Computed values

Measurements on unstrained K3O4V (I-42m) find a volume of 17.82 Å³/atom (diffraction).
Task: estimate the GGA-PBEsol result for K$_{3}$O$_{4}$V (I$\bar{4}$2m, #121) (+1% equibiaxial strain in (001)).
Answer: atomic volume 19.9 Å³ per atom

Task: estimate the GGA-PBEsol result for LaSbSi$_{2}$ (P4/mmm, #123).
Answer: atomic volume 21.7 Å³ per atom

Task: estimate the r²SCAN result for KCd2AlSe4 (I-4) (at 2 GPa).
Answer: atomic volume 28.7 Å³ per atom

Task: estimate the HSE result for SnSi4GeC4 (Cm).
Answer: atomic volume 13.0 Å³ per atom

Q: What does r²SCAN give for AgHg2Ga (R3m)?
A: The atomic volume is 20.7 Å³ per atom.

Q: What does PET-OMat-S (machine-learned potential) give for CaF$_{6}$Re (R$\bar{3}$, #148) (+2% equibiaxial strain in (11$\bar{2}$0))?
A: The atomic volume is 19.3 Å³ per atom.

Experimentally, unstrained O2Sn (P42/mnm) has a volume of 11.91 Å³/atom (diffraction).
Q: What does rigid-ion Morse (force field) give for rutile O$_{2}$Sn (P4$_{2}$/mnm, #136) (+1.5% equibiaxial strain in (100))?
A: The atomic volume is 12.1 Å³ per atom.

As measured, AgIn2 (I4/mcm) has a volume of 22.17 Å³/atom (diffraction).
Q: What does PET-MAD-S 1.6 (machine-learned potential) give for φ-AgIn2 (I4/mcm)?
A: The atomic volume is 22.5 Å³ per atom.

Q: What does r²SCAN+rVV10 give for CoNZn$_{3}$ (P4/mmm, #123)?
A: The atomic volume is 12.3 Å³ per atom.

Task: estimate the GGA-PBEsol result for Sr3Sc2O5Te (P4/mmm).
Answer: atomic volume 16.9 Å³ per atom

Task: estimate the WC result for B$_{2}$NSb (I$\bar{4}$2d, #122).
Answer: atomic volume 10.8 Å³ per atom

Q: What does SevenNet-0 (machine-learned potential) give for IrSbP (P21/c) (-1.5% biaxial strain in the (001) plane)?
A: The atomic volume is 19.0 Å³ per atom.

Task: estimate the GGA-PBEsol result for Cs$_{2}$H$_{4}$Zn (I4/mmm, #139).
Answer: atomic volume 17.4 Å³ per atom

Task: estimate the PET-MAD-S 1.6 (machine-learned potential) result for Au$_{2}$BaTe$_{4}$Ti (I222, #23) (remark: doubtful: it relaxed to a cell whose proportions differ from the given one's by over 8%).
Answer: atomic volume 33.0 Å³ per atom

Q: What does AM05 give for VIr2Zn (P4/mmm) (at 2 GPa)?
A: The atomic volume is 13.4 Å³ per atom.

Task: estimate the HSE result for Cu3Sb (I4/mmm).
Answer: atomic volume 14.9 Å³ per atom